| compound | space group | case | method | remark | result | lab value |
|---|---|---|---|---|---|---|
| cubic magnesium germanide | - | - | PET-OMAD-S (machine-learned potential) | - | atomic volume 21.4 Å³ per atom | - |
| ordered In<sub>0.5</sub>Ga<sub>0.5</sub>N | No. 156 | under biaxial strain of -2% in the (0001) plane | PBEsol | - | shear modulus (VRH average) 71.91 GPa; Young's modulus E in the Hill approximation 189.6 GPa; elastic stiffness coefficient c<sub>11</sub> 273.4 GPa; elastic stiffness coefficient c<sub>12</sub> 127.8 GPa; elastic stiffness coefficient c<sub>13</sub> 104.3 GPa | - |
| AlBP<sub>2</sub> | No. 160 | - | PBEsol | without LO-TO splitting | highest-frequency Γ mode without LO–TO splitting 707 cm-1 | - |
| fcc platinum | - | - | EAM (force field) | - | atomic volume 15.1 Å³ per atom | volume 15.08 Å³/atom (diffraction) |
| Ti2MoCN2 | I4mm | - | PBE | doubtful: it includes the strain energy of another functional's geometry | E<sub>f</sub> -1.00 eV/atom | - |
| NaS<sub>4</sub>I | No. 141 | - | LAK | - | atomic volume 30.4 Å³ per atom | - |
| zinc blende cadmium sulfide | No. 216 | - | MACE-MPA-0 (machine-learned potential) | - | atomic volume 26.3 Å³ per atom | volume 24.81 Å³/atom (diffraction) |
| zinc blende gallium arsenide | No. 216 | under biaxial strain of -3% in the (111) plane | GFN1-xTB (tight binding) | - | strain energy per atom 16.65 meV/atom; mean in-plane stress (negative in compression) -3.969 GPa | - |
| TiMoGe4 | P4/mmm | - | WC | - | DOS within ~0.2 eV of E<sub>F</sub> 0.384 states/eV per atom | - |
| rock salt magnesium oxide | - | +0.8% axial strain in the [001] direction | rev-vdW-DF2 | - | atomic volume 9.5 Å³ per atom | unstrained MgO (Fm-3m): volume 9.35 Å³/atom (300 K, diffraction) |
| AlBN<sub>2</sub> | No. 160 | +1% axial strain in the [0001] direction | PBEsol | - | atomic volume 8.3 Å³ per atom | - |
| TiSiC2 | R3m | - | PBEsol | - | compression modulus 190 GPa | - |